Q: What does TASK give for orthorhombic SrAl2Te2Se2 [Pnc2]?
A: The calculated direct gap Eg,dir is 3.780 eV.

Task: estimate the DFT-LDA result for rhombohedral Bi2Sc2STe5 [R3m].
Answer: calculated direct gap Eg,dir 0.796 eV

Task: estimate the HISS result for Rb2NbSeBr3Cl2 [Fmm2].
Answer: calculated direct gap Eg,dir 2.813 eV

Q: What does B1WC give for chalcopyrite cadmium germanium diarsenide (shear strain of +2.4% between the [001] and [110] directions)?
A: The calculated direct gap Eg,dir is 0.380 eV.
Measurements on unstrained CdGeAs2 (I-42d) find a band gap of 0.53 eV.

Task: estimate the DD-RSH-CAM result for hexagonal KAs4O6Cl [P6/mmm].
Answer: calculated direct gap Eg,dir 6.118 eV

Q: What does DD-RSH-CAM give for Rb3TlCl4 [I4/mmm] (+3% biaxial strain in the (100) plane, other dimensions held)?
A: The calculated direct gap Eg,dir is 6.714 eV.

Task: estimate the HSE06+D3(BJ) result for monoclinic N2S3O [Cc] (under an applied pressure of 4 GPa).
Answer: calculated direct gap Eg,dir 3.068 eV

Q: What does r2SCANh give for tetragonal Ag2InGaTe4 [I-4] (under an applied pressure of 8 GPa)?
A: The calculated direct gap Eg,dir is 1.645 eV.
Experimentally, AgGa0.5In0.5Te2 (alloy, I-42d) has a band gap of 1.12 eV (film, 295 K, optical absorption edge).

Task: estimate the GGA-PBEsol result for trigonal Ba2SeH2 [P-3m1] (under an applied pressure of 4 GPa).
Answer: calculated direct gap Eg,dir 1.878 eV

Q: What does B1WC give for rhombohedral ordered Mg0.25Zn0.75Se [R3m]?
A: The calculated direct gap Eg,dir is 2.360 eV.

Task: estimate the HSE result for tetragonal ordered Mg0.6Zn0.4Se [I-4m2] (uniaxial strain ∥ [110]: +3%, transverse dimensions constant).
Answer: calculated direct gap Eg,dir 2.829 eV

Q: What does HSE give for monoclinic hafnium dioxide (shear strain of +1.5% between the [100] and [010] directions)?
A: The calculated direct gap Eg,dir is 5.764 eV.
Experimentally, unstrained HfO2 (monoclinic, P21/c) has a smallest direct gap of 5.61 eV (powder, 300 K, diffuse reflectance).

Q: What does GW (G₀W₀@r2SCAN) give for tetragonal HfZr2TiO8 [P-42m] (biaxially strained by -0.5% in the (100) plane)?
A: The calculated direct gap Eg,dir is 5.394 eV.

Task: estimate the HSE result for Pb2Cd2S3Te [Pm].
Answer: calculated direct gap Eg,dir 2.061 eV

Q: What does HSE give for wurtzite beryllia [P63mc] (-1% strain applied along the [1-100] axis)?
A: The calculated direct gap Eg,dir is 9.644 eV.
In experiments on unstrained BeO (P63mc), the band gap is 10.6 eV.

Task: estimate the AM05 result for tetragonal zinc orthosilicate (Zn2SiO4) [I-42m].
Answer: calculated direct gap Eg,dir 3.443 eV
In experiments on Zn2SiO4 (willemite, R-3), the band gap is 5.4 eV.